Nowotny–Juza LiZnN(110) surface, 5.2 Å thin film | HSE06@PBE | calculated smallest direct gap: 1.536 eV [experimental value: bulk LiZnN (F-43m): band gap = 1.98 eV (photoacoustic spectroscopy)]
Bi₃SbSeTe₅ (space group Cm), freestanding sheet, 3L | HSE06 (remark: doubtful) | electron affinity: 4.3 eV
LaAuSb₂(100) surface (space group P4/nmm), 8.8 Å thin film | PBEsol | work function: 3.6 eV
BiSbTe₃, freestanding sheet | HSE06 (remark: doubtful) | electron affinity: 4.2 eV
15R-SiC (space group R3m) | PBEsol | calculated widest gap near the Fermi level: 1.846 eV | calculated gap between filled and empty levels: 1.846 eV [experimental value: band gap = 3.0 eV (15R, indirect)]
beta-H₂CdO₂, neutral H vacancy, 30-atom supercell | HSE06 | calculated gap between filled and empty levels: 2.162 eV | net spin moment of the cell: 1 μB | largest spin moment on one atom: 0.723 μB
TlBiSeTe (space group R3m) | optB88-vdW (remark: doubtful: it includes the strain energy of another functional's geometry) | formation energy: -0.4 eV/atom
La2TeI2 (space group R-3m) | PBE+D3(BJ) | calculated band gap: 0.0 eV
4H-CdI₂, freestanding sheet, 2L | LDA | electron affinity: 4.1 eV
ScIn3Al2N6 (space group P3m1), neutral In vacancy (site 3 of 3), 36-atom cell | PBE | net spin moment of the cell: 3 μB | largest spin moment on one atom: 0.830 μB
YGaPb(101̄0) surface (space group P6̄2m), 6.6 Å thin film | PBEsol | mean distance to the nearest neighbour: 2.866 Å | distance between the film's outermost nuclei: 4.772 Å | shortest distance between two atoms: 2.838 Å
ScCu₃Se₃ (space group R3̄), neutral native Se interstitial, 28-atom supercell, referenced to the pure elements | PBEsol | formation energy: 1.9 eV
β-Li₃Sb, neutral Li vacancy (next to 4 Li and 4 Sb), 32-atom supercell | PBE (remark: doubtful: the moment doesn't fit the electron count, so bands are partly filled on this k-mesh) | calculated widest gap near the Fermi level: 0.747 eV | calculated gap between filled and empty levels: 0.000 eV [experimental value: undoped Li3Sb (β, Fm-3m): band gap = 1.25 eV]
BeAl2O4 (space group P21/m) | MACE-MPA-0 (machine-learned potential) | shear modulus (Hill average): 67.77 GPa | Young's modulus (Hill average): 177.7 GPa | highest zone-centre vibration of the computed cell: 874.3 cm⁻¹ | Poisson's ratio (Hill average): 0.311 | longitudinal speed of sound in a polycrystal: 9.347 km/s | transverse speed of sound in a polycrystal: 4.894 km/s [experimental value: BeAl2O4 (chrysoberyl, Pnma): shear modulus = 160 GPa (single crystal, 298 K, isotropic average); BeAl2O4 (Pnma): Poisson's ratio = 0.3, transverse speed of sound = 6.56 km/s (single crystal, aggregate average of measured single-crystal elastic constants); BeAl2O4 (alexandrite, Pnma): Young's modulus = 451 GPa; BeAl2O4 (olivine, Pnma): longitudinal speed of sound = 11.011 km/s (298 K, Hill average from single-crystal constants, ultrasonic pulse)]
ordered Mg₀.₇₅Cd₀.₂₅, (111)-oriented film, roughly 13 Å in thickness, outermost Cd sites occupied by Al | PBEsol | mean distance to the nearest neighbour: 3.066 Å | height between the outermost atoms: 10.26 Å | distance from a replaced site to the nearest atom of the rest of the film: 3.012 Å
hcp Ru (space group P63/mmc) | PBE | density of states within about 0.2 eV of the Fermi level: 0.841 states/eV per atom | mean Fermi velocity: 6.303 10⁵ m/s
CoSbS (space group P213), N substituting for S, 1 in 8 | r2SCAN | calculated widest gap near the Fermi level: 0.651 eV | calculated gap between filled and empty levels: 0.000 eV [experimental value: CoSbS (Pbca): optical gap = 0.62 eV (roughly, below 200 K, by extrapolating the optical absorption edge, on a single crystal)]
ordered Mg₀.₅Zn₀.₅O (space group P3m1), N on the O site (next to 1 Mg and 3 Zn), N doping level: 5.56% | r2SCAN | lattice constant a: 3.277 Å | lattice constant c: 5.097 Å | mean distance from the doped site to its 4 nearest neighbours: 2.002 Å | change in volume per atom: 0.336 %
Li2AgPd (space group Fm-3m) | LDA | density of states within about 0.2 eV of the Fermi level: 0.226 states/eV per atom | mean Fermi velocity: 9.286 10⁵ m/s
alpha-PbO2-type SnO2 (space group Pbcn), (100) surface, 7.2 Å film | PBE | surface energy: 1.5 J/m2
GeBiSbTe₄ (space group R3m) | r2SCAN+rVV10 | formation energy: -0.1 eV/atom
TaIrSi (space group Pnma), (010) surface, 5.7 Å film | PBEsol | work function: 4.8 eV
W2Mo2S7Se (space group P3m1), V substituting for Mo (next to 3 S and 3 Se), 25% V | PBE+D3(BJ) (remark: doubtful: the moment doesn't fit the electron count, so bands are partly filled on this k-mesh) | net spin moment of the cell: 0.751 μB | largest spin moment on one atom: 0.672 μB
RuTe2 (space group Pa-3), I substituting for Te, 1 in 16 | PBEsol | calculated gap between filled and empty levels: 0.000 eV
IrO2 (space group P42/mnm) | PBEsol | lattice constant a: 4.484 Å | lattice constant c: 3.165 Å [experimental value: a = 4.499, c = 3.153 Å (rutile, 300 K, synchrotron powder XRD)]
Ni₂B (space group I4/mcm), Zn on the Ni site, on 1 of 16 sublattice sites | LDA (remark: doubtful: it includes the strain energy of another functional's geometry) | substitution energy: 0.5 eV
Ge₂SiC (space group P3m1), P on the Si site, on 1 of 9 sublattice sites | PW91 (remark: doubtful: it includes the strain energy of another functional's geometry) | substitution energy: 0.1 eV
ordered Mg₀.₇₅Zn₀.₂₅SiN₂ (space group P1) | PET-MAD-S 1.6 (machine-learned potential) | bulk modulus: 177 GPa
Fe₃Co₂Al (space group P4/mmm), neutral C interstitial, 24-atom supercell, referenced to the pure elements | revPBE (remark: doubtful: it includes the strain energy of another functional's geometry) | formation energy: 1.6 eV
InGaAlSb3 (space group Imm2), neutral In interstitial, 30-atom cell, from the pure elements | SevenNet-0 (machine-learned potential) | formation energy: 1.4 eV
NiCuAl (space group F-43m), (110) surface, 7.9 Å film | PBE | mean distance to the nearest neighbour: 2.368 Å | distance between the film's outermost nuclei: 6.087 Å | shortest distance between two atoms: 2.339 Å
CsCl-type TlI(110) surface (space group Pm3̄m), 5.9 Å thin film | LDA | electron affinity: 3.9 eV [experimental value: TlI (Cmcm): electron affinity = 3 eV (p-type)]